When SnSb2S2Te2 (space group R3m, No. 160) is calculated with rev-vdW-DF2, the V/N is 28.2 Å3/atom.
When In2GaAl2P5 (space group R3m) is calculated with PET-MAD-S 1.6 (machine-learned potential), the VRH shear modulus G is 38.95 GPa, the Young's modulus E in the Hill approximation is 99.16 GPa, the stiffness matrix element C11 is 131.0 GPa, the stiffness matrix element C12 is 46.40 GPa, the stiffness matrix element C13 is 38.31 GPa and the stiffness matrix element C33 is 146.8 GPa.
We ran PBE on Sn2Pb4S4TeSe (space group Amm2, No. 38) and found that its V/N is 29.6 Å3/atom.
When an O atom occupying a P lattice site (OP) in boron phosphide (space group R3m, No. 160) (1 out of 25) is calculated with LDA (remark: doubtful: it includes the strain energy of another functional's geometry), the substitutional energy is -0.92 eV.
We ran MACE-MPA-0 (machine-learned potential) on baddeleyite-type titanium dioxide and found that its V/N is 10.0 Å3/atom. Measurements on TiO2 (P21/c) find a volume of 8.68 Å³/atom (diffraction).
We ran vdW-DF-cx on a 2D sheet of MoTe4Br (space group P-1, No. 2) (2L) and found that its E_vac − E_CBM is 4.12 eV.
We ran LAK on a W atom occupying a vanadium lattice site (W_V) in V2Ti3Ge3 (space group P63/mcm, No. 193) (1 out of 8) and found that its mean density of states in a window of roughly ±0.4 eV centred on EF is 0.652 states/eV per atom.
When SnMg4GeSi2N8 (space group P1, No. 1) is calculated with PBE, the V/N is 11.9 Å3/atom.